Computed values

Q: What does r²SCAN give for K2GeF6 (P-3m1)?
A: The CBM effective mass is 0.69 m0.

Task: estimate the SevenNet-l3i5 (machine-learned potential) result for SnFCl (P4/nmm) (with the lattice vectors of PbFCl) (remark: without LO-TO splitting).
Answer: highest phonon wavenumber at q = 0 (without LO–TO splitting) 225 1/cm

Q: What does LDA give for ordered MnHg0.5Cd0.5 (Fm-3m) (-2.4% [111] uniaxial strain)?
A: The net magnetization is 0.00 μB per atom.

Q: What does GGA-PBE give for wurtzite boron nitride (-0.8% [11-20] uniaxial strain)?
A: The a-axis length is 2.551 Å, the cell parameter along the c axis is 4.226 Å, the crystal density is 3.476 g/cm3, the average distance from each atom to its closest neighbor is 1.560 Å, the shortest center-to-vertex distance in the N coordination polyhedron is 1.560 Å and the maximum first-shell N–neighbour separation r_max is 1.583 Å.
In the lab, unstrained BN (wurtzite, P63mc) shows a = 2.55 Å (300 K) and a density of 3.48 g/cm³ (300 K).

Task: estimate the PET-OMAD-S (machine-learned potential) result for a sheet of SnO (+1% biaxial strain in its plane) (remark: without LO-TO splitting).
Answer: highest phonon wavenumber at q = 0 (without LO–TO splitting) 458 1/cm

Task: estimate the PBE+U result for Rb2Co2As2O7 (Imm2).
Answer: maximum spin magnetic moment on a single atom 2.940 μ_B

Q: What does r²SCAN give for the titanium vanadium aluminum carbide Ti3VAl2C2 (P3m1) (ε_biax = +1% in the (0001) plane) (remark: doubtful: the average over energy may be far from the value at the Fermi level itself, and can even change the other way)?
A: The electronic DOS in a window of about ±0.2 eV centered on the Fermi energy is 0.414 states/eV per atom.

Task: estimate the AM05 result for intermetallic MnCo3Ni (R3m) (under 2 GPa pressure).
Answer: electronic DOS in a window of about ±0.2 eV centered on the Fermi energy 1.375 states/eV per atom, electron spin polarization in an energy window around EF -19.43 % and maximum spin magnetic moment on a single atom 1.516 μ_B

Task: estimate the r²SCAN result for CuAu-ordered In0.5Ga0.5Sb (remark: without LO-TO splitting).
Answer: highest phonon wavenumber at q = 0 (without LO–TO splitting) 199 1/cm

Q: What does GGA-PBE give for A-type yttrium(III) oxide (P-3m1) (ε_biax = +1% in the (10-10) plane)?
A: The theoretical band gap is 4.25 eV.
When unstrained Y2O3 (Ia-3) is measured, the band gap is 5.8 eV.

Task: estimate the GGA-PBEsol result for TiTaC2 (R-3m) (+1% biaxial strain in the (0001) plane).
Answer: a-axis length 3.128 Å, cell parameter along the c axis 15.02 Å, crystal density 9.897 g/cm3, average distance from each atom to its closest neighbor 2.192 Å, shortest center-to-vertex distance in the Ti coordination polyhedron 2.186 Å and maximum first-shell Ti–neighbour separation r_max 2.186 Å

Task: estimate the HSE06 result for the lead titanium ruthenium oxide Pb2TiRuO6 (I4/m).
Answer: maximum spin magnetic moment on a single atom 1.149 μ_B

Q: What does r²SCAN+rVV10 give for 3R graphite (carbon) (remark: without LO-TO splitting)?
A: The highest phonon wavenumber at q = 0 (without LO–TO splitting) is 1590 1/cm.
Experiment gives C (diamond, Fd-3m) a highest zone-centre phonon of 1332 cm⁻¹ (single crystal, Raman).

Q: What does r²SCAN give for Y2Ti2O5S2 (I4/mmm) (at 4 GPa)?
A: The average volume per atom is 14.5 Å³/atom.

Q: What does MACE-MPA-0 (machine-learned potential) give for ordered CuS0.25Se0.25Te0.5 (P3m1)?
A: The lowest optical-branch frequency at the BZ center (negative for an imaginary mode) is 31.98 1/cm.

Q: What does PBE+D3(BJ) give for Mo4S7Se (P3m1)?
A: The average volume per atom is 17.6 Å³/atom.

Task: estimate the GGA-PBEsol result for HfSi5N8 (I-4) (remark: without LO-TO splitting).
Answer: highest phonon wavenumber at q = 0 (without LO–TO splitting) 957 1/cm

Q: What does HSE06@PBE give for matlockite-type BaFBr (P4/nmm)?
A: The theoretical band gap is 6.04 eV.
In the lab, it shows an optical gap of 7.6 eV (excitation spectrum threshold).

Task: estimate the GGA-PBEsol result for ordered W0.5Mo0.5O3 (P21) (ε_biax = +2.4% in the (001) plane).
Answer: a-axis length 3.997 Å, b 7.621 Å, cell parameter along the c axis 7.372 Å, crystal density 5.558 g/cm3, average distance from each atom to its closest neighbor 1.783 Å and shortest center-to-vertex distance in the O coordination polyhedron 1.723 Å

Q: What does SevenNet-l3i5 (machine-learned potential) give for the hafnium niobium sulfide Hf3NbS8 (I-42m)?
A: The average volume per atom is 20.3 Å³/atom.

Task: estimate the GGA-PBE result for the chromium nickel selenide CrNiSe2 (P-3m1) (+0.8% [1-100] uniaxial strain).
Answer: electronic DOS in a window of about ±0.2 eV centered on the Fermi energy 0.600 states/eV per atom, electron spin polarization in an energy window around EF 53.48 % and maximum spin magnetic moment on a single atom 2.770 μ_B

Task: estimate the HSE06@PBE result for CsCl-type cesium iodide (Pm-3m) (ε_biax = -2.4% in the (110) plane).
Answer: theoretical band gap 4.59 eV
When unstrained CsI (CsCl type, Pm-3m) is measured, the band gap is 6.1 eV (mostly low-temperature values).

Q: What does LDA (VWN) give for the chromium vanadium telluride CrVTe4 (P2/m)?
A: The net magnetization is 0.58 μB per atom.

Task: estimate the PET-OMAD-S (machine-learned potential) result for the zirconium tin selenide ZrSn3Se8 (R-3m).
Answer: lowest optical-branch frequency at the BZ center (negative for an imaginary mode) 42.53 1/cm